Calculated properties

compound & space group & case & functional & remark & result & observed \\
\hline
Fe2BaS3 & Cmcm & +0.75% uniaxial strain parallel to [100] & GGA-PBE & doubtful & volume 20.3 Å³ per atom & unstrained Fe2BaS3 (Cmcm): volume = 21.70 Å³/atom (diffraction) \\
NbSc3N4 & Pm-3m & constrained to the HfSc3N4 lattice & PET-OMAD-S (machine-learned potential) & without LO-TO splitting & highest zone-center phonon frequency 521 cm⁻¹ & - \\
Co4Sc5Si6 & Immm & - & GGA-PBE & - & volume 15.3 Å³ per atom & - \\
Ca2Sb & I4/mmm & - & r²SCAN & - & volume 31.6 Å³ per atom & Ca2Sb (I4mm): volume = 30.04 Å³/atom (diffraction) \\
Zn2Hg2Sb2BrCl & P3m1 & - & GGA-PBEsol & - & formation energy -0.21 eV per atom & - \\
CuMgO2 & P3m1 & 25% unlike-species pairs, P3m1 ordering & PBE+U & - & theoretical band gap 0.00 eV & - \\
Sr2MgPb2O7 & P-421m & - & PBE+D3(BJ) & doubtful: it includes the strain energy of another functional's geometry & formation energy -1.81 eV per atom & - \\
W2NbCN2 & P-6m2 & +2.4% uniaxial strain parallel to [0001] & LDA & - & density of states within about 0.2 eV of the Fermi level 0.305 states/eV per atom; energy relative to the unstrained cell 13.42 meV/atom; uniaxial stress, positive in tension 17.69 GPa & - \\
In2PSb & R3m & at 2 gigapascals & GGA-PBE & - & lattice constant a 4.383 Å; lattice constant c 21.62 Å; density 5.296 g/cm³; mean distance to the nearest neighbour 2.623 Å; shortest distance from P to its first shell of neighbours 2.549 Å; longest distance from P to its first shell of neighbours 2.635 Å & - \\
MoTiN2 & P6_3/mmc & (0001)-plane biaxial strain: +1% & GGA-PBEsol & - & density of states within about 0.2 eV of the Fermi level 0.427 states/eV per atom & - \\
Al6Ag3Fe2Ca & P6/mmm & - & GGA-PBE & - & lattice constant a 9.064 Å; lattice constant c 2.866 Å & - \\
Ta2LiCsO6 & Amm2 & - & GGA-PBE & - & theoretical band gap 2.75 eV & - \\